| Compound | Symmetry | System | Method | Remark | Result | measured |
|---|---|---|---|---|---|---|
| RbAuC2 | P4/mmm | -3% uniaxial strain along [001] | r2SCAN meta-GGA | - | unit-cell parameter a 4.495 Å; unit cell dimension c 5.035 Å; volumetric mass density 5.003 g/cm3; average nearest-neighbor distance 1.898 Å; shortest C–X distance (X in the first shell) 1.224 Å; longest C–X distance (X = first-shell neighbor) 1.224 Å | - |
| rhombohedral K3ScCl6 | R-3 | +1.6% uniaxial strain along [0001] | HSE06 hybrid DFT | - | unit-cell parameter a 7.698 Å; unit cell dimension c 18.38 Å; volumetric mass density 1.980 g/cm3; average nearest-neighbor distance 2.694 Å; shortest Cl–X distance (X in the first shell) 2.501 Å; longest Cl–X distance (X = first-shell neighbor) 2.501 Å | - |
| Ni3SnN | Pm-3m | +3% biaxial strain in the (111) plane | r2SCAN meta-GGA | - | unit-cell parameter a 3.898 Å; volumetric mass density 8.683 g/cm3; average nearest-neighbor distance 2.098 Å; shortest N–X distance (X in the first shell) 1.949 Å; longest N–X distance (X = first-shell neighbor) 1.949 Å; out-of-plane strain ε⊥ for the (111) orientation -3.754 % | - |
| monoclinic Lu3ScC2F4 | Cm | - | r2SCAN meta-GGA | doubtful: two programs disagree under PBEsol | unit-cell parameter a 14.82 Å | - |
| monoclinic Na2AcYS4 | P2/m | - | r2SCAN meta-GGA | - | unit-cell parameter a 7.077 Å; b-axis lattice constant 4.166 Å; unit cell dimension c 7.247 Å; volumetric mass density 4.053 g/cm3; average nearest-neighbor distance 2.855 Å; conventional unit cell angle β 110.0 deg | - |
| rhombohedral CdZnSeTe | R3m | +1.6% biaxial strain in the (10-10) plane | r2SCAN meta-GGA | - | unit-cell parameter a 4.304 Å; unit cell dimension c 21.53 Å; volumetric mass density 5.463 g/cm3; average nearest-neighbor distance 2.565 Å; shortest Se–X distance (X in the first shell) 2.467 Å; longest Se–X distance (X = first-shell neighbor) 2.678 Å | - |
| monoclinic Mg2CdHgSe4 | Pm | +1.5% biaxial strain in the (100) plane | r2SCAN meta-GGA | - | unit-cell parameter a 7.256 Å; b-axis lattice constant 4.502 Å; unit cell dimension c 7.486 Å; volumetric mass density 4.791 g/cm3; average nearest-neighbor distance 2.610 Å; shortest Hg–X distance (X in the first shell) 2.647 Å | - |
| trigonal MgZnO2 | P-3m1 | -0.5% uniaxial strain along [0001] | r2SCAN meta-GGA | - | unit-cell parameter a 3.000 Å; unit cell dimension c 14.61 Å; volumetric mass density 5.324 g/cm3; average nearest-neighbor distance 2.111 Å; shortest O–X distance (X in the first shell) 2.092 Å; longest O–X distance (X = first-shell neighbor) 2.138 Å | - |
| monoclinic Cs2WO2S2 | C2/c | -1.5% biaxial strain in the (001) plane | r2SCAN meta-GGA | - | unit-cell parameter a 11.84 Å; b-axis lattice constant 7.626 Å; volumetric mass density 4.513 g/cm3; average nearest-neighbor distance 2.267 Å; shortest W–X distance (X in the first shell) 1.759 Å; longest W–X distance (X = first-shell neighbor) 1.759 Å | - |
| monoclinic Ag6AsPS8 | Pm | - | HSE06 hybrid DFT | - | unit-cell parameter a 6.628 Å; b-axis lattice constant 7.839 Å; unit cell dimension c 6.935 Å; volumetric mass density 4.653 g/cm3; average nearest-neighbor distance 2.280 Å; conventional unit cell angle β 90.08 deg | - |
| trigonal MgCd3S3Se | P3m1 | +2.4% biaxial strain in the (0001) plane | r2SCAN meta-GGA | - | unit-cell parameter a 4.271 Å; unit cell dimension c 13.27 Å; volumetric mass density 4.251 g/cm3; average nearest-neighbor distance 2.560 Å; shortest S–X distance (X in the first shell) 2.537 Å; longest S–X distance (X = first-shell neighbor) 2.574 Å | - |
| brownmillerite-type Sr2In2O5 | - | -1.6% uniaxial strain along [100] | r2SCAN meta-GGA | - | unit-cell parameter a 15.61 Å; b-axis lattice constant 6.104 Å; unit cell dimension c 5.863 Å; volumetric mass density 5.766 g/cm3; average nearest-neighbor distance 2.163 Å; shortest O–X distance (X in the first shell) 2.021 Å | Sr2In2O5 (Ima2): a = 15.84, b = 6.049, c = 5.81 Å (diffraction, on the paper's own axes) |
| orthorhombic SiC | Pnnm | at 6 GPa | r2SCAN meta-GGA | - | unit-cell parameter a 5.045 Å; b-axis lattice constant 5.503 Å; unit cell dimension c 3.043 Å; volumetric mass density 3.152 g/cm3; average nearest-neighbor distance 1.739 Å; shortest C–X distance (X in the first shell) 1.597 Å | SiC (phase not stated) at ambient pressure: density = 3.2 g/cm³ (fiber) |
| rhombohedral Sr3Zn3BiAs2H3 | R3 | at 5 GPa | HSE06 hybrid DFT | - | unit-cell parameter a 7.348 Å; unit cell dimension c 14.11 Å; volumetric mass density 6.199 g/cm3; average nearest-neighbor distance 2.099 Å; shortest Sr–X distance (X in the first shell) 2.455 Å; longest Sr–X distance (X = first-shell neighbor) 2.504 Å | - |
| rhombohedral NaLi2BiBr6 | R-3 | +1.5% biaxial strain in the (0001) plane | r2SCAN meta-GGA | - | unit-cell parameter a 7.085 Å; unit cell dimension c 20.54 Å; volumetric mass density 4.047 g/cm3; average nearest-neighbor distance 2.753 Å; shortest Na–X distance (X in the first shell) 2.974 Å; longest Na–X distance (X = first-shell neighbor) 2.974 Å | - |
| MnP-type NiSi | Pnma | +1% uniaxial strain along [100] | r2SCAN meta-GGA | - | unit-cell parameter a 5.187 Å; b-axis lattice constant 3.299 Å; unit cell dimension c 5.584 Å; volumetric mass density 6.032 g/cm3; average nearest-neighbor distance 2.269 Å; shortest Ni–X distance (X in the first shell) 2.269 Å | NiSi (Pnma): a = 5.18, b = 3.34, c = 5.62 Å (diffraction, on the paper's own axes); unstrained NiSi (orthorhombic, Pnma): density = 5.92 g/cm³ (theoretical density) |